1. Cu2Pt2IrCo [Cm], superlattice with a 2 + 2 repeat: DFT (PBEsol) magnetic moment 0.3 μ_B/atom
2. RuCoFeGe [R-3m], superlattice with a 2 + 2 repeat: BLYP magnetic moment 1.2 μ_B/atom; vs measured: RuCoFeGe (F-43m): saturation moment per atom 1.25 μB (5 K, isothermal magnetisation)
3. HfTi2CrC2N2 [Cm], superlattice with a 2 + 2 repeat: DFT (PBEsol) magnetic moment 0.2 μ_B/atom
4. PtCo3 [Pmmn]: r2SCAN meta-GGA magnetic moment 1.5 μ_B/atom
5. Pd3Ni3Co2Fe2 [Pc], superlattice with a 2 + 2 repeat: DFT (PBEsol) magnetic moment 1.2 μ_B/atom
6. CuPd2Fe [P4/mmm]: v2-sregTM magnetic moment 0.9 μ_B/atom
7. Pt6CoFe [Fm-3m], superlattice with a 1 + 1 repeat: WC magnetic moment 0.9 μ_B/atom
8. CsTmO2 [R-3m]: OFR2 magnetic moment 0.5 μ_B/atom
9. TiNi2Pt2 [P2/m], 1 + 1 superlattice: r2SCAN meta-GGA magnetic moment 0.3 μ_B/atom
10. SmOBr [P4/nmm]: rev-vdW-DF2+SOC magnetic moment 1.7 μ_B/atom
11. CoFeRu4Sc6 [Pmma], superlattice with a 2 + 2 repeat: DFT (PBEsol) magnetic moment 0.1 μ_B/atom
12. Rh3Co [Pm-3m]: DFT (PBEsol) (remark: doubtful) magnetic moment 0.7 μ_B/atom
13. Ta2Nb2Mn3Fe [Pmm2], 2 + 2 superlattice: DFT (PBEsol) magnetic moment 0.1 μ_B/atom
14. Ta2GdLaO8 [P2], superlattice with a 1 + 1 repeat: DFT (PBEsol) magnetic moment 0.6 μ_B/atom
15. VSeS [P3m1], superlattice with a 3 + 3 repeat: r²SCAN+SOC magnetic moment 0.3 μ_B/atom
16. DyCuOTe [P4/nmm]: DFT (PBEsol) magnetic moment 1.2 μ_B/atom
17. Co2AgAl [P4/mmm]: r2SCAN meta-GGA (remark: doubtful: it relaxed to a cell whose proportions differ from the given one's by over 8%) magnetic moment 0.8 μ_B/atom
18. FeMoTa2 [P4/mmm]: DFT (PBEsol) magnetic moment 0.1 μ_B/atom
19. MnPd4Ni3 [I4/mmm]: r2SCAN meta-GGA magnetic moment 1.0 μ_B/atom
20. CuGdSi [P6_3/mmc]: r2SCAN meta-GGA magnetic moment 2.4 μ_B/atom; vs measured: CuGdSi (AlB2 type, P6/mmm): saturation moment per atom 2.3 μB
21. Fe3Pd2Pt2Ni [I4mm], 1 + 1 superlattice: HSE06 hybrid DFT (remark: doubtful: the cells may be in different spin or electronic states, so their differences needn't come from the stated change) magnetic moment 1.5 μ_B/atom
22. GaFeRuCr [F-43m]: DFT (PBEsol) magnetic moment 0.3 μ_B/atom
23. CrHfCN [I-4m2], 1 + 1 superlattice: HSE06 hybrid DFT magnetic moment 0.7 μ_B/atom
24. Au5Ti [Cmmm]: DFT (PBEsol) magnetic moment 0.1 μ_B/atom
25. FeWTa2 [P4/mmm]: HSE06 hybrid DFT magnetic moment 0.3 μ_B/atom
26. Hf2FeIr [Fm-3m]: SCAN+rVV10 magnetic moment 0.3 μ_B/atom
27. Ga2Mn2Se5, 2D sheet, untwisted bilayer, Se over a subsurface Se site of the other layer: HSE06 hybrid DFT magnetic moment 1.1 μ_B/atom
28. Co2Al [Fd-3m]: DFT-LDA magnetic moment 0.6 μ_B/atom
29. Al2MoCrV2Nb2 [Pm], superlattice with a 1 + 1 repeat: DFT (PBEsol) magnetic moment 0.0 μ_B/atom
30. Pt3Mo [Pm-3m]: SCAN+rVV10 magnetic moment 0.5 μ_B/atom
31. GaCo3Sc4 [P4/mmm]: DFT (PBEsol) magnetic moment 0.1 μ_B/atom
32. MoWPt4Co2 [C2/m], 2 + 2 superlattice: DFT (PBEsol) magnetic moment 0.1 μ_B/atom